{"formula": "Ni3Zn3Ge2", "sg": "Pm", "case": "+1.5% biaxial strain in the (001) plane", "xc": "LDA", "D(E) averaged from about 0.2 eV below to about 0.2 eV above E_F [states/eV per atom]": 0.404}
{"formula": "Zr4CoAu", "sg": "I422", "case": "+1.2% shear strain between [100] and [001]", "xc": "PW91", "D(E) averaged from about 0.2 eV below to about 0.2 eV above E_F [states/eV per atom]": 1.300}
{"formula": "hexagonal PtCuGa6", "sg": "P-6m2", "xc": "PBE", "remark": "doubtful", "D(E) averaged from about 0.2 eV below to about 0.2 eV above E_F [states/eV per atom]": 0.406}
{"formula": "rhombohedral Co2PtCu4", "sg": "R3m", "case": "-2.4% biaxial strain in the (0001) plane", "xc": "PBEsol", "D(E) averaged from about 0.2 eV below to about 0.2 eV above E_F [states/eV per atom]": 0.750, "spin polarization ratio near the Fermi energy [%]": -56.02, "largest atomic spin magnetic moment [Bohr magnetons]": 1.702, "strain energy per atom [meV atom⁻¹]": 19.18, "average of the two in-plane principal stresses (tension taken as positive) [GPa]": -11.14}
{"formula": "PtCoO2 delafossite", "xc": "PBE", "D(E) averaged from about 0.2 eV below to about 0.2 eV above E_F [states/eV per atom]": 0.205}
{"formula": "orthorhombic CuSn4", "sg": "Ccce", "case": "-1.5% biaxial strain in the (010) plane", "xc": "PBEsol", "remark": "doubtful", "D(E) averaged from about 0.2 eV below to about 0.2 eV above E_F [states/eV per atom]": 0.417, "strain energy per atom [meV atom⁻¹]": 5.057}
{"formula": "body-centered tetragonal In", "xc": "PBEsol", "D(E) averaged from about 0.2 eV below to about 0.2 eV above E_F [states/eV per atom]": 0.429, "mean Fermi speed [10⁵ m/s]": 15.35}
{"formula": "hexagonal YCo5", "sg": "P6/mmm", "experimental value": "ordered moment 1.48 μB (for Co, 290 K, neutron powder diffraction)", "xc": "RPBE", "D(E) averaged from about 0.2 eV below to about 0.2 eV above E_F [states/eV per atom]": 1.488, "spin polarization ratio near the Fermi energy [%]": -78.38, "largest atomic spin magnetic moment [Bohr magnetons]": 1.578}
{"formula": "hexagonal CoAg", "sg": "P-6m2", "case": "-1.2% uniaxial strain along [1-100]", "xc": "PBE", "D(E) averaged from about 0.2 eV below to about 0.2 eV above E_F [states/eV per atom]": 1.039, "mean Fermi speed [10⁵ m/s]": 3.258, "spin polarization ratio near the Fermi energy [%]": -71.24, "largest atomic spin magnetic moment [Bohr magnetons]": 1.820}
{"formula": "V4CN3", "sg": "Cmmm", "case": "on the lattice of Nb4CN3", "xc": "LDA", "D(E) averaged from about 0.2 eV below to about 0.2 eV above E_F [states/eV per atom]": 0.937, "largest atomic spin magnetic moment [Bohr magnetons]": 0.001}
{"formula": "cubic FeNi", "sg": "Pm-3m", "experimental value": "Fe0.5Ni0.5 (alloy, Fm-3m): ordered moment 2.54 μB (single crystal, for Fe, 300 K, disordered, neutron scattering)", "xc": "PBE", "D(E) averaged from about 0.2 eV below to about 0.2 eV above E_F [states/eV per atom]": 1.599, "mean Fermi speed [10⁵ m/s]": 2.667, "spin polarization ratio near the Fermi energy [%]": -78.51, "largest atomic spin magnetic moment [Bohr magnetons]": 2.806}
{"formula": "cubic MnAl", "sg": "Pm-3m", "xc": "r2SCAN+rVV10", "remark": "doubtful", "D(E) averaged from about 0.2 eV below to about 0.2 eV above E_F [states/eV per atom]": 0.516, "mean Fermi speed [10⁵ m/s]": 5.412, "spin polarization ratio near the Fermi energy [%]": -38.63}
{"formula": "cubic Cr2CoGa", "sg": "Fm-3m", "case": "at 6 GPa", "xc": "RPBE", "D(E) averaged from about 0.2 eV below to about 0.2 eV above E_F [states/eV per atom]": 1.117, "mean Fermi speed [10⁵ m/s]": 1.856, "spin polarization ratio near the Fermi energy [%]": 63.71, "largest atomic spin magnetic moment [Bohr magnetons]": 2.279}
{"formula": "monoclinic HfSnS3Se", "sg": "Cm", "xc": "PBE+D3(BJ)", "remark": "doubtful", "D(E) averaged from about 0.2 eV below to about 0.2 eV above E_F [states/eV per atom]": 0.104}
{"formula": "Pb2ZrNbO6", "sg": "P4/mmm", "xc": "PBEsol", "D(E) averaged from about 0.2 eV below to about 0.2 eV above E_F [states/eV per atom]": 0.365}
{"formula": "NbWSSe3", "sg": "P3m1", "xc": "vdW-DF", "D(E) averaged from about 0.2 eV below to about 0.2 eV above E_F [states/eV per atom]": 0.497}
{"formula": "trigonal BaSi2", "xc": "PBE+D3", "D(E) averaged from about 0.2 eV below to about 0.2 eV above E_F [states/eV per atom]": 0.263}
{"formula": "TiSi", "sg": "Cmmm", "case": "+0.8% uniaxial strain along [001]", "xc": "TPSS", "D(E) averaged from about 0.2 eV below to about 0.2 eV above E_F [states/eV per atom]": 0.550}
{"formula": "trigonal CaZn2Sb2", "sg": "P-3m1", "case": "at 2 GPa", "xc": "PBEsol", "D(E) averaged from about 0.2 eV below to about 0.2 eV above E_F [states/eV per atom]": 0.050}
{"formula": "orthorhombic Pb3Sb", "sg": "Pmmm", "xc": "r²SCAN", "D(E) averaged from about 0.2 eV below to about 0.2 eV above E_F [states/eV per atom]": 0.547}
{"formula": "trigonal HfNb2CN2", "sg": "P3m1", "case": "+1.5% biaxial strain in the (0001) plane", "xc": "LDA", "D(E) averaged from about 0.2 eV below to about 0.2 eV above E_F [states/eV per atom]": 0.393, "strain energy per atom [meV atom⁻¹]": 7.368, "average of the two in-plane principal stresses (tension taken as positive) [GPa]": 7.705}
{"formula": "Mg3Sb2As2P2", "sg": "Cmm2", "case": "-0.5% uniaxial strain along [010]", "xc": "r²SCAN", "D(E) averaged from about 0.2 eV below to about 0.2 eV above E_F [states/eV per atom]": 0.228, "strain energy per atom [meV atom⁻¹]": 0.106, "axial stress under uniaxial loading (tensile positive) [GPa]": -0.188}
{"formula": "LiGaSSe", "sg": "P3m1", "case": "on the lattice of InGaSSe", "xc": "r2SCAN+rVV10", "D(E) averaged from about 0.2 eV below to about 0.2 eV above E_F [states/eV per atom]": 0.252}
{"formula": "NaCl-type SnP", "case": "+3% uniaxial strain along [001]", "xc": "PBE", "D(E) averaged from about 0.2 eV below to about 0.2 eV above E_F [states/eV per atom]": 0.339, "mean Fermi speed [10⁵ m/s]": 13.10, "strain energy per atom [meV atom⁻¹]": 7.546, "axial stress under uniaxial loading (tensile positive) [GPa]": 3.700}